Simulation summary

W₂Te₃Se (P-1) | r2SCAN+rVV10 | formation energy from the elements -0.2 eV/atom
Be4ReN5 (Cc) | DFT (r2SCAN) | density 5.65 g/cm3 | E_compound − E_competing phases 37 meV atom⁻¹ | cohesive energy Ec 5.46 eV/atom
RhO(OH) (Pmn2₁) | r2SCAN+D4 | volume per atom 8 A^3/atom
Li₂Pd₃O₇ (P-3c1) | DFT (r2SCAN) | formation energy from the elements -0.9 eV/atom
RuSe₂ (P2₁/m) | DFT (r2SCAN) | volume per atom 21 A^3/atom [experiment: RuSe2 (Pa-3): volume = 17.42 Å³/atom (diffraction)]
La₂CoCrO₆ (R-3) | r2SCAN+U | net magnetic moment μ 0.3 Bohr magnetons per atom
BaNi₂S₂ (I4/mmm) | DFT (r2SCAN) | volume per atom 18 A^3/atom
NbRh₃B (Pm-3m), (100) surface plane | DFT (r2SCAN) | γ_surf 1.2 J/m2
LiMnPO₄ (Pnma) | DFT (r2SCAN) | density 3.48 g/cm3 | cohesive energy Ec 5.23 eV/atom [experiment: density = 3.4 g/cm³ (theoretical (crystallographic) density)]
SnSe (Immm) | DFT (r2SCAN) | volume per atom 28 A^3/atom [experiment: SnSe (Fm-3m): volume = 27.27 Å³/atom (diffraction)]
CrSe₂ (Pnnm) | DFT (r2SCAN) | largest local moment 2.63 Bohr magnetons | saturation magnetization 0.41 T | unsigned degree of spin polarisation at EF 41 % | FM stabilisation energy against the most favourable competing order 51 meV per magnetic atom
NeWI₃ (P-6) | r2SCAN+rVV10 | density 5.53 g/cm3 | E_compound − E_competing phases 108 meV atom⁻¹ | cohesive energy Ec 2.60 eV/atom